Task: estimate the HSE06 result for Sr8N4F3 (C2/m).
Answer: calculated lowest direct bandgap 1.13 eV

Task: estimate the G₀W₀@r2SCAN, plus r2SCAN's shift by spin-orbit coupling result for Pb2VO2(SeO3)2Cl (P21) (on the r2SCAN structure).
Answer: calculated lowest direct bandgap 3.10 eV

Q: What does G₀W₀@PBE give for ZnCo$_{2}$O$_{4}$ (Fd$\bar{3}$m, no. 227) (structure from r2SCAN with a Hubbard U correction)?
A: The calculated lowest direct bandgap is 1.77 eV.
As measured, ZnCo2O4 (Fd-3m) has an optical gap of 2.26 eV (film, optical transmission).

Task: estimate the GW (G₀W₀@r2SCAN) result for CuAl2AsSe2 (I-4m2).
Answer: calculated lowest direct bandgap 2.07 eV, calculated band gap including spin-orbit coupling 2.04 eV and calculated smallest same-k valence-to-conduction gap with SOC 2.04 eV

Q: What does GW (G₀W₀@r2SCAN) give for double perovskite Ca$_{2}$LuNbO$_{6}$?
A: The calculated lowest direct bandgap is 5.50 eV, the calculated band gap including spin-orbit coupling is 5.31 eV and the calculated smallest same-k valence-to-conduction gap with SOC is 5.31 eV.

Task: estimate the HSE06 result for SrFeF$_{6}$ (R$\bar{3}$m, no. 166).
Answer: calculated lowest direct bandgap 1.03 eV

Task: estimate the PBE0 result for delafossite CuFeO$_{2}$ (R$\bar{3}$m, no. 166).
Answer: calculated lowest direct bandgap 2.58 eV

Q: What does GW (G₀W₀@r2SCAN) give for AgCuIn$_{2}$S$_{4}$ (I$\bar{4}$2m, no. 121)?
A: The calculated lowest direct bandgap is 0.93 eV, the calculated band gap including spin-orbit coupling is 0.91 eV and the calculated smallest same-k valence-to-conduction gap with SOC is 0.91 eV.

Task: estimate the G₀W₀@r2SCAN, plus r2SCAN's shift by spin-orbit coupling result for La$_{2}$O$_{2}$Te (I4/mmm, no. 139) (with r2SCAN cell and atomic positions).
Answer: calculated lowest direct bandgap 3.28 eV

Q: What does HSE06 give for Tl2VIBr5 (Imm2)?
A: The calculated lowest direct bandgap is 1.34 eV and the calculated band gap including spin-orbit coupling is 1.00 eV.

Task: estimate the GW (G₀W₀@r2SCAN) result for Cu$_{3}$NbTeSe$_{3}$ (R3m, no. 160).
Answer: calculated lowest direct bandgap 2.52 eV, calculated band gap including spin-orbit coupling 1.98 eV and calculated smallest same-k valence-to-conduction gap with SOC 2.51 eV

Q: What does G₀W₀@r2SCAN give for HoNiSb (F-43m) (on the r2SCAN structure) (remark: 4f levels left out)?
A: The calculated lowest direct bandgap is 1.45 eV.

Task: estimate the HSE06 result for FrMn$_{2}$F$_{6}$ (Imma, no. 74).
Answer: calculated lowest direct bandgap 1.07 eV and calculated band gap including spin-orbit coupling 1.07 eV

Q: What does GW (G₀W₀@r2SCAN) give for TbCuW$_{2}$O$_{8}$ (P$\bar{1}$, no. 2) (remark: 4f levels left out)?
A: The calculated lowest direct bandgap is 2.78 eV, the calculated band gap including spin-orbit coupling is 2.68 eV and the calculated smallest same-k valence-to-conduction gap with SOC is 2.72 eV.

Task: estimate the GW (G₀W₀@r2SCAN) result for Ba2AgCuSe2F2 (P-4m2).
Answer: calculated lowest direct bandgap 2.80 eV, calculated band gap including spin-orbit coupling 2.75 eV and calculated smallest same-k valence-to-conduction gap with SOC 2.75 eV

Task: estimate the HSE06 result for BaFeAsF (P4/nmm, no. 129).
Answer: calculated lowest direct bandgap 1.70 eV

Task: estimate the GW (G₀W₀@r2SCAN) result for Zn2SnGeN4 (Pmn21).
Answer: calculated lowest direct bandgap 2.14 eV, calculated band gap including spin-orbit coupling 2.14 eV and calculated smallest same-k valence-to-conduction gap with SOC 2.14 eV

Task: estimate the HSE06 result for F6FrPo (R-3m, no. 166).
Answer: calculated lowest direct bandgap 1.71 eV and calculated band gap including spin-orbit coupling 1.58 eV

Q: What does GW (G₀W₀@r2SCAN) give for Ag$_{2}$CdSnSeS$_{3}$ (Cm, no. 8)?
A: The calculated lowest direct bandgap is 1.29 eV, the calculated band gap including spin-orbit coupling is 1.29 eV and the calculated smallest same-k valence-to-conduction gap with SOC is 1.29 eV.

Q: What does GW (G₀W₀@HSE06) give for Ag$_{2}$CdGeTe$_{2}$Se$_{2}$ (Fmm2, no. 42)?
A: The calculated lowest direct bandgap is 0.80 eV.

Task: estimate the HSE06 result for Ca5Cu6O12 (P2/c).
Answer: calculated lowest direct bandgap 1.26 eV

Q: What does G₀W₀@PBE give for AgIO3 (Pca21) (on the r2SCAN+rVV10 structure)?
A: The calculated lowest direct bandgap is 4.15 eV.
Experimentally, it has a band gap of 3.4 eV (approximate value).

Q: What does GW (G₀W₀@r2SCAN) give for AgCuCdSiSe$_{4}$ (I$\bar{4}$, no. 82)?
A: The calculated lowest direct bandgap is 1.43 eV, the calculated band gap including spin-orbit coupling is 1.39 eV and the calculated smallest same-k valence-to-conduction gap with SOC is 1.39 eV.